Calculated properties

| compound | space group | case | theory | volume per atom [Å3/atom] | experimental value |
|---|---|---|---|---|---|
| orthorhombic HfTi3N2 | Pmn21, no. 31 | +2.4% biaxial strain in the (001) plane | DFT (PBEsol) | 13.1 | - |
| Ag2O3 | Fdd2 | - | DFT (PBE) | 13.2 | volume 12.36 Å³/atom (diffraction) |
| FePt2Ni | P4/mmm | - | DFT (PBE) | 13.7 | - |
| monoclinic SnSi3CGe3 | Cm, no. 8 | +1.5% uniaxial strain along [010] | DFT (PBE) | 20.3 | - |
| trigonal CoPd | P3m1, no. 156 | no spin | DFT (PBEsol) | 12.4 | - |
| tetragonal Na2PdH2 | I4/mmm, no. 139 | - | DFT (PBEsol) | 14.0 | - |
| orthorhombic Cu5NiSn2 | Amm2, no. 38 | -1% biaxial strain in the (010) plane | PET-OMat-S (machine-learned potential) | 14.0 | - |
| tetragonal In3GaTe4 | I422, no. 97 | -3% biaxial strain in the (110) plane | DFT-LDA | 28.0 | - |